GeS (germanium(II) sulfide) [Pmma] was studied in r²SCAN+D3(BJ), where its volume equals 26.2 Å³/atom. In the lab, GeS (Pnma) shows a volume of 20.48 Å³/atom (diffraction).

AgAuCo4Zr6 [I4/mmm] (-0.5% axial strain in the [001] direction) was studied in EAM (force field), where its volume equals 17.7 Å³/atom.

FeNa2O4Sc [P2/m] was studied in DFT-PBEsol, where its volume equals 11.1 Å³/atom.

CNZr2 [C2/m] was studied in DFT-r2SCAN, where its volume equals 12.6 Å³/atom.

GeIn3Mg4 [P4/mmm] was studied in AM05, where its volume equals 21.8 Å³/atom.

Within DFT-r2SCAN, Cu2HgS4Sb [I-42m] is found to have a volume of 22.0 Å³/atom.

Co8Fe [I4/mmm] (+1% axial strain in the [110] direction) was studied in SevenNet-l3i5 (machine-learned potential), where its volume equals 11.0 Å³/atom.

Te [P41] was studied in rev-vdW-DF2, where its volume equals 33.5 Å³/atom. In the lab, Te (P3121) shows a volume of 34.00 Å³/atom (diffraction).

Within DFT-PBEsol, CuLa4O7 [C2/m] (-1.6% axial strain in the [100] direction) is found to have a volume of 14.7 Å³/atom.

Within GAM, Ag6O8SSn [I41/amd] ((110) in-plane biaxial strain of +1%) is found to have a volume of 17.1 Å³/atom.

Within DFT-r2SCAN, Zr2HgSn [P4/mmm] is found to have a volume of 21.6 Å³/atom.

Within DFT-HSE06, Ge3Nb2Zr2 [C2/m] ((001) in-plane biaxial strain of +0.75%) is found to have a volume of 18.5 Å³/atom.

Cr3W [Immm] was studied in PET-OMat-S (machine-learned potential), where its volume equals 12.8 Å³/atom.

Within r²SCAN+rVV10, B2 AlIr is found to have a volume of 13.4 Å³/atom.

Ag2Al5Co2Pt [C2/m] was studied in PET-OMat-S (machine-learned potential), where its volume equals 14.2 Å³/atom.

H11Na2O8P [Pmn21] (+1.5% axial strain in the [100] direction) was studied in r²SCAN+D3(BJ), where its volume equals 9.3 Å³/atom. In the lab, unstrained H11Na2O8P (Pmn21) shows a volume of 9.40 Å³/atom (diffraction).